W2C [I4/mcm, no. 140] by r²SCAN → density 17.66 g/cc, energy above the lowest-energy combination of other phases 541 meV/atom, cohesion energy 7.43 eV atom⁻¹, DOS at the Fermi level 0.48 per eV per atom; vs measured: W2C (hexagonal): density = 17.34 g/cm³ (theoretical), cohesive energy = 8.44 eV per atom (atomization energy from thermochemical data at 298 K)
LaRhSn [P-62m, no. 189] by r2SCAN+rVV10 → volume per atom 22.7 Å³ per atom
V7Zn [R-3m, no. 166] by r²SCAN → bulk modulus B_0 135 GPa
rock-salt HgPo by HSE06 → volume per atom 30.2 Å³ per atom; vs measured: volume = 30.52 Å³/atom (diffraction)
Lu6WO12 [R-3, no. 148] by HSE06, on the structure from r2SCAN+rVV10 → ion-clamped dielectric constant from the HSE06 hybrid functional 4.08
In4Se (100) surface [I4/m, no. 87] by r2SCAN+rVV10 (remark: perhaps lowered by a distortion) → γ_surf 0.35 J/m²
Mg2Sn2As3P [C2] by r²SCAN → phonon thermal conductivity κ_ph in the direction where it is highest, from the Boltzmann equation with r2SCAN at 300 K 14.13 W/m-K
scheelite SrWO4 [I4_1/a, no. 88] by r²SCAN → r2SCAN electronic dielectric constant 3.35
double perovskite Tb2NiMnO6 by r2SCAN+U → volume per atom 10.9 Å³ per atom
Ag2MgGeS4 [I-4, no. 82] by r2SCAN+rVV10 → net magnetic moment μ 0.00 μ_B/atom
Ag2HgGeTeS3 [Cm], (001) surface by r2SCAN+rVV10 (remark: may be polar) → γ_surf 0.88 J/m²
CuRh2Te4 [Fd-3m, no. 227] by r²SCAN → volume per atom 23.9 Å³ per atom
LiBS3 [Pnma] by r2SCAN+rVV10 → G 42 GPa, Young modulus 99 GPa
Y2GaP [Cmcm] by r²SCAN (remark: without scattering by electrons; metallic, and in good metals electrons carry most of the heat; the lattice part leaves out scattering by electrons, so may be too high) → κ_el at 300 K from the Wiedemann–Franz relation 19.00 W/m-K, aa component of the lattice thermal conductivity tensor at 300 K (BTE with r2SCAN force constants) 10.93 W/m-K, component of the lattice thermal conductivity tensor along b at 300 K (DFT-r2SCAN, BTE) 4.44 W/m-K, lattice thermal conductivity along the c axis at 300 K (BTE, r2SCAN) 12.83 W/m-K, mean κ_lat at 300 K with no phonon–isotope scattering (r2SCAN phonon BTE) 9.48 W/m-K, phonon thermal conductivity κ_ph in the direction where it is highest, from the Boltzmann equation with r2SCAN at 300 K 12.83 W/m-K
rock-salt ZrN [Fm-3m] by phonons alone in PBEsol, at 300 K → electron mean free path at 300 K 6.2 nm
CaMnSiO4 [Pnma, no. 62] by r2SCAN+U (remark: without scattering by spins) → lattice thermal conductivity along the a axis at 300 K from the Boltzmann transport equation with r2SCAN+U 3.59 W/m-K, b-axis κ_L at 300 K from the phonon BTE with r2SCAN+U 5.37 W/m-K, c-axis lattice thermal conductivity at 300 K from the Boltzmann transport equation with r2SCAN+U 5.36 W/m-K, lattice thermal conductivity along the most conductive direction at 300 K (BTE, r2SCAN+U) 5.37 W/m-K, directionally averaged isotopically pure lattice thermal conductivity κ_lat at 300 K from the Boltzmann transport equation with r²SCAN+U 4.81 W/m-K
Ba3MgSb2O9 [P63/mmc] by HSE06 → calculated E_g (direct) 4.82 eV
CsCd4As3 [P4/mmm, no. 123] by r²SCAN → phonon thermal conductivity κ_ph in the direction where it is highest, from the Boltzmann equation with r2SCAN at 300 K 1.21 W/m-K
BaSn(PO4)2 [C2/m, no. 12] by r²SCAN → volume per atom 14.2 Å³ per atom; vs measured: volume = 14.13 Å³/atom (293 K, diffraction)
Ti3GaO [Cmcm, no. 63] by r2SCAN with the coupling to phonons → Sommerfeld constant from r2SCAN with any spin-orbit coupling correction included 12.38 mJ/(mol K²)
BiRuO4 [P2_1/c, no. 14] by Meep, on r2SCAN with the gap of HSE06 → extinction ratio of the wire grid at 248 nm 23.2 dB, optical transmission through the wire-grid polarizer (WGP) at 248 nm 49 %
Nb5Sb4 [I4/m, no. 87] by r2SCAN+rVV10 → bulk modulus B_0 106 GPa
K3LiIrO4 [C2/c, no. 15] by HSE06 → calculated E_g (direct) 2.57 eV
TiCo4Ga3 [I4/mmm] by r²SCAN → density 8.53 g/cc, energy above the lowest-energy combination of other phases 5 meV/atom, cohesion energy 4.36 eV atom⁻¹, DOS at the Fermi level 0.28 per eV per atom
cubic ZnS by perturbation theory (r2SCAN) → ε_inf specified in the AMSET settings 5.4
Y5HfN5 (001) surface [C2/m, no. 12] by r²SCAN → γ_surf 1.47 J/m²
MnGeF6 [Fm-3m, no. 225] by r2SCAN+U → density 3.38 g/cc, energy above the lowest-energy combination of other phases 17 meV/atom
Zr3NbCo8 [R3m, no. 160] by r²SCAN → bulk modulus B_0 175 GPa
MgB2 [I4_1/amd, no. 141] by r2SCAN+rVV10 → density 2.73 g/cc, energy above the lowest-energy combination of other phases 144 meV/atom, cohesion energy 4.85 eV atom⁻¹, DOS at the Fermi level 0.17 per eV per atom; vs measured: MgB2 (P6/mmm): density = 2.57 g/cm³, cohesive energy = 323.3 kcal/mol (derived from formation enthalpy at 298 K)
ZnSc2O4 [Fd-3m] by HSE06 → calculated bandgap energy 4.89 eV
EuMnSbF [P4/nmm, no. 129] by Boltzmann equation in r2SCAN (remark: without scattering by spins) → r2SCAN Boltzmann-transport lattice thermal conductivity anisotropy (highest/lowest direction) at 300 K 1.40, κ_lat along the lowest-conductivity axis (T = 300 K, BTE, r²SCAN) 2.96 W/m-K, BTE-calculated mean phonon thermal conductivity κ_ph at 300 K using the r²SCAN functional 3.75 W/m-K
spinel ZnIn2O4 [Fd-3m] by HSE06 → calculated bandgap energy 3.00 eV